PtPdBa2H8 in C2/m by vdW-DF-cx => energy of formation -0.56 eV per atom
orthorhombic BaSi2 in Pnma, +1.5% uniaxial strain along [001] by r²SCAN => volume 29.7 Å³ per atom [observed: unstrained BaSi2 (Pnma): volume 29.03 Å³/atom (diffraction)]
SrRuNi in Imma by GGA-PBEsol => energy of formation 0.18 eV per atom
chalcopyrite LiInS2 in I-42d by LDA => volume 21.6 Å³ per atom [observed: LiInS2 (Pna21): volume 22.43 Å³/atom (diffraction)]